Calculated properties

| Crystal | Symmetry | Case | lab value | Method | Remark | Result |
|---|---|---|---|---|---|---|
| Mo2P2O | R-3m | (0001) surface, 18.6 Å film | - | DFT-r2SCAN | doubtful: it includes the strain energy of another functional's geometry | surface energy 0.66 J/m2 |
| InGa2AlP4 | Cm | neutral Ga vacancy (site 1 of 2), 32-atom cell | - | DFT-PBEsol | doubtful | net spin moment of the cell 0.095 μB; largest spin moment on one atom 0.011 μB |
| GaSb-I | - | - | a = 6.095 Å (diamond-like), density 5.6137 g/cm³ (single crystal, 298 K) | DFT-PBEsol | - | lattice constant a 6.113 Å; density 5.568 g/cm³; mean distance to the nearest neighbour 2.647 Å; mean distance from Ga to its 4 nearest neighbours 2.647 Å |
| monoclinic HfTa2NbC4 (010) | C2/m | 4.8-Å-thick slab | - | DFT-r2SCAN | - | mean distance to the nearest neighbour 2.168 Å; distance between the film's outermost nuclei 3.221 Å; shortest distance between two atoms 2.115 Å |
| trigonal In2BAs3 (11-20) | P3m1 | 8.1-Å-thick slab | - | PBE+D3(BJ) | - | computed smallest direct gap 0.855 eV |
| rhombohedral Li4Au2SiSn | R3m | V_Sn (q = 0) center, 32-atom supercell, elemental reference states | - | DFT-PBE | doubtful: it includes the strain energy of another functional's geometry | defect formation energy 0.85 eV |
| ferroelectric LiNbO3 | R3c | (11-20) surface, 10.4 Å film | LiNbO3 (R3c): electron affinity 1.5 eV | DFT-PBE | - | electron affinity 3.53 eV |
| monoclinic Hg2CdTe3 | C2 | (001) biaxial strain ε∥ = -1.2%, ordered-cell indexing | - | HSE06@PBE | - | computed widest gap near the Fermi level 1.093 eV; computed gap between filled and empty levels 1.093 eV |
| orthorhombic MgAl2 | Cmcm | V_Mg (q = 0) center, 36 atoms/cell | - | DFT-PBE | - | mean outward shift of the defect site's first shell of neighbours -0.064 Å; largest shift of a host atom 0.199 Å |
| cubic BaZrO3 | Pm-3m | neutral Zr interstitial, 40-atom cell | undoped BaZrO3 (perovskite, Pm-3m): band gap 5.0 eV (powder, optical spectroscopy) | DFT-PBEsol | doubtful: the moment doesn't fit the electron count, so bands are partly filled on this k-mesh | computed widest gap near the Fermi level 1.932 eV; computed gap between filled and empty levels 0.000 eV |
| monoclinic Ta3Ti2C5 | C2/m | - | - | PW91 | - | density of states within about 0.4 eV of the Fermi level 0.299 states/eV per atom |
| stishovite (SiO2) | - | V_O (q = 0) center, 24 atoms/cell | undoped SiO2 (P42/mnm): optical gap 8.75 eV (single crystal, 290 K, optical absorption threshold) | HSE03 | - | computed widest gap near the Fermi level 4.607 eV; computed gap between filled and empty levels 4.607 eV |
| AgInTe2 | I-42d | (110) surface, 4.5 Å film | - | DFT-PBE | - | ionization energy 5.38 eV |
| trigonal Ga3AlAs2Sb2 | P3m1 | - | - | DFT (LDA) | - | lattice constant a 4.119 Å; lattice constant c 13.57 Å |
| monoclinic GeSi2N4 (010) | P21/m | 4.4-Å-thick slab | - | DFT (LDA) | - | surface energy 2.98 J/m2 |
| WMoSi4 | C2/m | (100) surface, 15.6 Å film | - | DFT (LDA) | - | density of states within about 0.2 eV of the Fermi level 0.301 states/eV per atom |
| orthorhombic FeCoNi2B2 | Fmm2 | - | - | vdW-DF-cx | doubtful: it includes the strain energy of another functional's geometry | energy of mixing from FeNiB and CoNiB in the Fmmm structure 11.65 meV/atom |
| 3R-WS2 | R3m | 2D sheet, 2 ML | WS2 (R3m): ionisation energy 5.74 eV (film, 1 layer) | r²SCAN+rVV10 | doubtful | ionization energy 5.39 eV |
| tetragonal K2MgH4 | I4/mmm | +3.6% biaxial strain in the (001) plane | - | DFT-PBEsol | - | computed widest gap near the Fermi level 3.235 eV; computed gap between filled and empty levels 3.235 eV |
| Mo | Im-3m | W substituting for Mo, 3.12% W | - | DFT-PBEsol | doubtful | density of states within about 0.4 eV of the Fermi level 0.676 states/eV per atom |
| Pb3SnSeTe3 | P4/mmm | - | - | DFT-PBEsol | - | computed gap between filled and empty levels 0.000 eV |
| monoclinic WMoS4 | Cm | 2D sheet, 1-layer slab | WMoS4 (alloy, P63/mmc): band gap 2.2 eV (1 layer, 300 K, scanning tunnelling spectroscopy) | DFT (LDA) | - | computed band gap 1.78 eV |
| tetragonal TiRuNiAl | P4mm | - | - | DFT-PBE | doubtful: it includes the strain energy of another functional's geometry | energy of formation -0.64 eV/atom |
| Hf2Zr3S10 | - | Se substituting for S (site 2 of 5) in a sheet, 1 in 20 | - | PBE0 | - | ionization energy 7.38 eV |
| trigonal Mg3O2Se | P-3m1 | F_O center, 1-in-8 replacement | - | DFT-PBE | - | lattice constant a 3.371 Å; lattice constant c 8.262 Å; mean distance from the doped site to its 6 nearest neighbours 2.419 Å; change in volume per atom 4.036 % |
| rhombohedral LaGaO3 (11-20) | R-3c | 8.3-Å-thick slab | bulk LaGaO3 (Pnma): band gap 4.4 eV | DFT-PBEsol | - | computed band gap 2.74 eV |
| RbSn3 | P63/mmc | - | - | vdW-DF-cx | doubtful: it includes the strain energy of another functional's geometry | energy of formation -0.21 eV/atom |
| monoclinic ZnCd3TeSe2S | Cm | - | - | DFT-PBEsol | - | hole mass (harmonic mean over directions) 0.171 m_e; energy of mixing from Zn4TeSe2S and Cd4TeSe2S in the P-42m structure 6.999 meV/atom |
| rock-salt LiCl | Fm-3m | (110) surface, 7.2 Å film | - | PET-OMat-S (machine-learned potential) | - | surface energy 0.28 J/m2 |
| tetragonal Cs2RbI3 (110) | I4/mmm | 3.8-Å-thick slab | - | HSE06@PBE | - | electron affinity 1.33 eV |
| tetragonal W4Re3 | I4mm | - | - | DFT-PBEsol | doubtful: it includes the strain energy of another functional's geometry | energy of formation 0.11 eV/atom |
| MoVS4 | P-6m2 | neutral V vacancy, 24-atom cell, from the pure elements | - | PBE+D3(BJ) | - | defect formation energy 5.36 eV |